Formula  Symmetry  System  Functional  Remark  Result  observed
cubic TiSrO3  -  -  GGA-PBEsol  -  density 5.166 g/cm³; mean distance to the nearest neighbour 2.108 Å; lattice constant a 3.893 Å; mean distance from the Sr site to its 12 nearest neighbours 2.752 Å  density = 5.13 g/cm³ (synthetic), a = 3.905 Å (cubic perovskite, single crystal, XRD)
AlInO3  R3c, rhombohedral  under uniaxial strain of -0.75% in the [1-100] direction  LDA  -  theoretical smallest direct gap 2.417 eV  -
ZnCdSe2  R3m, rhombohedral  -  LDA  doubtful: it includes the strain energy of another functional's geometry  energy relative to the P-4m2 structure 12.07 meV/atom  -
SnGeSi4O12  C2, monoclinic  -  MACE-MPA-0+D3(BJ) (machine-learned potential)  -  volume 14 Å³ per atom  -
Zn2SSe  P-4m2, tetragonal  -  WC  doubtful: it includes the strain energy of another functional's geometry  formation energy -0.8 eV per atom  -
Sn2HfPb3O9  Cmmm, orthorhombic  at 6 GPa  GGA-PBEsol  -  volume 13 Å³ per atom  -
WSSe  -  2D sheet, +1.5% in-plane biaxial strain  GGA-PBE  -  theoretical band gap 1.4 eV  -
Cd4Se3Te  P3m1, trigonal  +2.4% biaxial strain parallel to (0001)  HSE06  -  theoretical band gap 1.0 eV  -
RbBr  Fm-3m, cubic  fixed RbCl cell  GW (G0W0@PBE)  -  theoretical band gap 7.1 eV  unstrained RbBr (Fm-3m): band gap = 7.2 eV
AlPtMo6  Pm-3, cubic  under uniaxial strain of -1.5% in the [110] direction  GGA-PBE  -  density of states within about 0.2 eV of the Fermi level 0.534 states/eV per atom  -
Sr5Si3  I4/mcm, tetragonal  -  MS2  doubtful: it includes the strain energy of another functional's geometry  formation energy -0.4 eV per atom  formation enthalpy = -350 kJ/mol (powder, 298 K, Knudsen effusion mass spectrometry and weight loss)
cubic double perovskite TaBiBa2O6  -  -  GGA-PBE  -  theoretical smallest direct gap 2.767 eV  TaBiBa2O6 (R-3): band gap = 3.2 eV (film, 40 nm, optical absorption)
SnS2  I-42d, tetragonal  -  HSE06  -  theoretical smallest direct gap 2.664 eV  SnS2 (CdI2 type (C6), P-3m1): smallest direct gap = 2.88 eV (direct transition, optical absorption)
hexagonal La2O3  -  -  HSE06@PBE  -  theoretical smallest direct gap 5.816 eV  La2O3 (C-form, Ia-3): optical gap = 5.6 eV (film, onset of strong absorption, UV absorption edge)
SnRu2SrO6  P4/mmm, tetragonal  at 8 GPa  SevenNet-0 (machine-learned potential)  -  volume 12 Å³ per atom  -
BiIn3O6  R3  -  GGA-PBE  -  volume 14 Å³ per atom  -
Al3Ba3SiGe2  R32, rhombohedral  +4.5% biaxial strain parallel to (0001)  PET-MAD-S 1.6 (machine-learned potential)  -  energy relative to the unstrained cell 37.96 meV/atom; mean in-plane stress, positive in tension 4.296 GPa  -
Ba2ZrSnO6  P4/mmm  -  r²SCAN  -  mean electron effective mass 0.33 electron masses  -
Cu4NF  P-43m, cubic  -  SevenNet-l3i5 (machine-learned potential)  -  formation energy 0.0 eV per atom  -
4H-C  -  -  GFN1-xTB (tight binding)  without LO-TO splitting  highest zone-center phonon frequency 1325 cm⁻¹  C (diamond, Fd-3m): highest zone-centre phonon = 1332 cm⁻¹ (single crystal, T2g, Raman)
ScGaSi2O7  C2  -  SevenNet-l3i5 (machine-learned potential)  -  lowest optical phonon at the zone centre (negative if imaginary) 141.7 cm⁻¹  -
AuLiS  Fddd, orthorhombic  -  HSE06@PBE  -  theoretical band gap 2.1 eV  -
CdHgSeTe  Pmm2, orthorhombic  -  SevenNet-l3i5 (machine-learned potential)  -  lowest optical phonon at the zone centre (negative if imaginary) 22.68 cm⁻¹  -
PtSnTe4  P2/m, monoclinic  under uniaxial strain of -1% in the [010] direction  PBE+D3(BJ)  -  volume 27 Å³ per atom  -
Bi2Te  P4/nmm, tetragonal  -  PET-OMAD-S (machine-learned potential)  doubtful: it includes the strain energy of another functional's geometry  formation energy 0.1 eV per atom  -
In3GaSe3S  P3m1  +1% biaxial strain in the (0001) plane  LDA  -  volume 26 Å³ per atom  -
In2RhLi  Fm-3m, cubic  -  GGA-PBEsol  -  volume 17 Å³ per atom  -
GaAlO3  R32  -1.2% biaxial strain in the (10-10) plane  PBE+SOC  -  volume 9 Å³ per atom  -
Ru3Mo  Pm-3m, cubic  -  GGA-PBEsol  -  bulk modulus 328 GPa  -
AlAgPtNi  F-43m, cubic  -  GGA-PBEsol  -  theoretical band gap 0.0 eV  -
BaTi3O6  P4/mmm  -  vdW-DF-cx  doubtful: it includes the strain energy of another functional's geometry  formation energy -3.0 eV per atom  -
Ga2AlScO6  R3, rhombohedral  -  LDA  -  formation energy -2.9 eV per atom  -